{"formula": "Cu5FeSc6O13", "sg": "P-6m2", "xc": "hybrid DFT (HSE06)", "cell volume per atom [Å³/atom]": 13}
{"formula": "SrCaCoN2", "sg": "C2/m", "xc": "DFT (r2SCAN)", "cell volume per atom [Å³/atom]": 17}
{"formula": "InTa3N6", "sg": "Pbca", "xc": "DFT (r2SCAN)", "cell volume per atom [Å³/atom]": 12}
{"formula": "Sr3Nb2As4", "sg": "P2", "xc": "DFT (r2SCAN)", "cell volume per atom [Å³/atom]": 27}
{"formula": "Mg3MnO4", "sg": "R-3m", "xc": "hybrid DFT (HSE06)", "cell volume per atom [Å³/atom]": 10}
{"formula": "AuZn2Bi", "sg": "P6_3/mmc", "xc": "r²SCAN+rVV10", "cell volume per atom [Å³/atom]": 22}
{"formula": "CmPS3", "sg": "P2_1/c", "xc": "r²SCAN+rVV10", "cell volume per atom [Å³/atom]": 22}
{"formula": "manganese molybdate (MnMoO4)", "sg": "I4_1md", "experimental value": "MnMoO4 (C2/m): volume = 14.23 Å³/atom (diffraction)", "xc": "r²SCAN+U", "cell volume per atom [Å³/atom]": 11}
{"formula": "MoMnSb2", "sg": "Pmc2_1", "xc": "r²SCAN+rVV10", "cell volume per atom [Å³/atom]": 20}
{"formula": "InSbSe3", "sg": "C2/m", "xc": "r²SCAN+rVV10", "cell volume per atom [Å³/atom]": 27}
{"formula": "GeS4", "sg": "I4_1/amd", "xc": "r²SCAN+rVV10", "cell volume per atom [Å³/atom]": 27}
{"formula": "Sr2Sc2B4O11", "sg": "P-1", "xc": "DFT (r2SCAN)", "cell volume per atom [Å³/atom]": 11}
{"formula": "SrAuSnF7", "sg": "Pc", "xc": "DFT (r2SCAN)", "cell volume per atom [Å³/atom]": 15}
{"formula": "Zr2Mn3Be14", "sg": "R-3m", "case": "non-spin-polarized", "xc": "DFT (r2SCAN)", "cell volume per atom [Å³/atom]": 10}
{"formula": "FeGa2S5", "sg": "Pmn2_1", "xc": "r²SCAN+rVV10", "cell volume per atom [Å³/atom]": 18}
{"formula": "CsVWO6", "sg": "Cc", "xc": "hybrid DFT (HSE06)", "cell volume per atom [Å³/atom]": 15}
{"formula": "MnAuF3", "sg": "Pmma", "xc": "r²SCAN+U", "cell volume per atom [Å³/atom]": 16}
{"formula": "DyFe4Si2", "sg": "Pnnm", "xc": "DFT (r2SCAN)", "cell volume per atom [Å³/atom]": 14}
{"formula": "Bi2AlO5", "sg": "P1", "xc": "r²SCAN+rVV10", "cell volume per atom [Å³/atom]": 13}
{"formula": "LaF", "sg": "C2", "xc": "DFT (r2SCAN)", "cell volume per atom [Å³/atom]": 22}
{"formula": "BaCo4N2", "sg": "Immm", "xc": "DFT (r2SCAN)", "cell volume per atom [Å³/atom]": 19}
{"formula": "ScSnSbS5", "sg": "P2_1/m", "xc": "r²SCAN+rVV10", "cell volume per atom [Å³/atom]": 26}
{"formula": "Sr2La4Al3Ti2WO18", "sg": "P-1", "xc": "hybrid DFT (HSE06)", "cell volume per atom [Å³/atom]": 12}
{"formula": "CuHfF2", "sg": "I-4", "xc": "DFT (r2SCAN)", "cell volume per atom [Å³/atom]": 13}